Computed values

[evGW0 from r2SCAN] tin tetrafluoride (SnF4) (No. 139): evGW0 direct band gap = 8.47 eV
[evGW0 from r2SCAN] zirconium iron nickel antimonide (Zr2FeNiSb2) (No. 122): evGW0 direct band gap = 1.15 eV
[evGW0 from r2SCAN] ordered Sr0.5Ca0.5HfO3 (No. 146): evGW0 direct band gap = 7.09 eV
[evGW0 from r2SCAN] Y2AuAlO5 (P-6m2): evGW0 direct band gap = 4.83 eV
[evGW0 from r2SCAN] barium fluorogermanate (BaGeF6) (No. 148): evGW0 direct band gap = 11.94 eV
[evGW0 from r2SCAN] rubidium vanadium oxide (Rb4V2O7) (No. 12): evGW0 direct band gap = 6.68 eV
[evGW0 from r2SCAN] ordered MgSe0.5S0.5 (No. 166): evGW0 direct band gap = 4.78 eV
[evGW0 from r2SCAN] ordered BeGe0.5Si0.5N2 (No. 31): evGW0 direct band gap = 6.65 eV
[evGW0 from r2SCAN] LiTa5O13 (Pmc21): evGW0 direct band gap = 4.74 eV
[evGW0 from r2SCAN] K2S (Amm2): evGW0 direct band gap = 4.45 eV
[evGW0 from r2SCAN] chalcopyrite BeSiN2 (I-42d): evGW0 direct band gap = 5.89 eV
[evGW0 from r2SCAN] Mg19GeSe6S14 (No. 87): evGW0 direct band gap = 3.81 eV
[evGW0 from r2SCAN] YAgScGaO5 (P31m): evGW0 direct band gap = 4.35 eV
[evGW0 from r2SCAN] Mg9Sb2AsN3 (No. 65): evGW0 direct band gap = 2.07 eV
[evGW0 from r2SCAN] zincblende beryllium selenide (No. 216): evGW0 direct band gap = 6.54 eV [experiment: smallest direct gap = 5.5 eV (zincblende, direct gap at zone centre)]
[evGW0 from r2SCAN] GeWSiN4 (R3m): evGW0 direct band gap = 3.11 eV
[evGW0 from r2SCAN] calcite-type gallium orthoborate (No. 167): evGW0 direct band gap = 7.58 eV
[evGW0 from r2SCAN] yttrium aluminum oxide (Y4Al4O11) (No. 1): evGW0 direct band gap = 3.94 eV
[evGW0 from r2SCAN] TlInS2-III (P63/mmc): evGW0 direct band gap = 2.25 eV [experiment: TlInS2 (layered, C2/c): smallest direct gap = 2.58 eV (10 K, absorption and reflection spectroscopy)]
[evGW0 from r2SCAN] sulfur(IV) oxide (SO2) (No. 41): evGW0 direct band gap = 7.66 eV
[evGW0 from r2SCAN] barium aluminum selenide (BaAl2Se4) (No. 66): evGW0 direct band gap = 5.08 eV
[evGW0 from r2SCAN] bismuth(III) telluride (Bi2Te3) (No. 166): evGW0 direct band gap = 1.45 eV [experiment: smallest direct gap = 0.18 eV]
[evGW0 from r2SCAN] RbScAl4CTeSe5 (Cm): evGW0 direct band gap = 2.91 eV
[evGW0 from r2SCAN] calcium beryllium zinc phosphide (Ca2BeZn3P4) (No. 12): evGW0 direct band gap = 1.77 eV
[evGW0 from r2SCAN] Zn2GaO3F (P41): evGW0 direct band gap = 4.68 eV
[evGW0 from r2SCAN] NiAs-type barium monoxide (No. 194): evGW0 direct band gap = 4.40 eV [experiment: BaO (NaCl type, Fm-3m): smallest direct gap = 3.98 eV (single crystal, 2 K, direct gap at X point)]
[evGW0 from r2SCAN] mercury rhodium sulfide (HgRh2S4) (No. 227): evGW0 direct band gap = 1.46 eV
[evGW0 from r2SCAN] ordered Hg0.25Cd0.75Te (No. 215): evGW0 direct band gap = 1.29 eV [experiment: Hg0.25Cd0.75Te (alloy, F-43m): optical gap = 1.15 eV (film, electrodeposited as x = 0.72, annealed at 300 C with Hg loss, optical absorption)]
[evGW0 from r2SCAN] LiC32O4N2H33 (No. 1): evGW0 direct band gap = 4.82 eV
[evGW0 from r2SCAN] SnGeO3 (No. 148): evGW0 direct band gap = 5.15 eV
[evGW0 from r2SCAN] Ga2Si2O7 (No. 12): evGW0 direct band gap = 7.16 eV
[evGW0 from r2SCAN] yttrium scandium sulfide (YScS3) (No. 63): evGW0 direct band gap = 2.40 eV